Computed values

1. Ca3VSe4 [Pm-3m]: PBEsol net magnetic moment μ 0.00 μB/atom
2. Hf3SnO8 (hafnium tin oxide) [#215]: SevenNet-l3i5 (machine-learned potential) average volume per atom 11.3 A^3/atom
3. Ga5AlN5P [P3m1], at 8 GPa: PET-OMAD-S (machine-learned potential) average volume per atom 11.8 A^3/atom
4. LuNiP (lutetium nickel phosphide) [#216]: PBEsol calculated density 9.051 g/cm^3, mean nearest-neighbour (NN) spacing 2.508 Å, unit-cell parameter a 5.791 Å, average nearest-neighbor distance at the 4-coordinate P site 2.508 Å
5. Zn7SSe6 [Imm2], +2.4% uniaxial strain along [100]: PBEsol calculated smallest valence-to-conduction band gap at the same k-point 1.235 eV
6. NbSnS4, sheet: LDA work function Φ 5.95 eV
7. C15 Ni2Zr, under 3 GPa pressure: AM05 N(E) within ~0.2 eV of EF 1.018 states/eV per atom
8. ordered HfSi0.5Ge0.5O4 [#82]: MACE-MPA-0+D3(BJ) (machine-learned potential) compression modulus 234 GPa
9. Bi2Se2Te, ultrathin sheet, -1.6% equibiaxial in-plane strain: r2SCAN E_vac − E_VBM 6.02 eV
10. MgCd2CoO4 (magnesium cadmium cobalt oxide) [#8]: r2SCAN N(E) within ~0.4 eV of EF 0.269 states/eV per atom, max. atomic spin moment ms 2.397 μB
11. WSSe [P-3m1], -1.5% biaxial strain in the (0001) plane: GFN1-xTB (tight binding) calculated smallest valence-to-conduction band gap at the same k-point 2.310 eV [lab value: WSSe (alloy, P63/mmc): optical gap = 1.77 eV (1 layer, micro-photoluminescence peak)]
12. Sc4InAl2GaN8 [P2/m], +2% uniaxial strain along [010]: PBEsol electron effective mass 0.28 m_0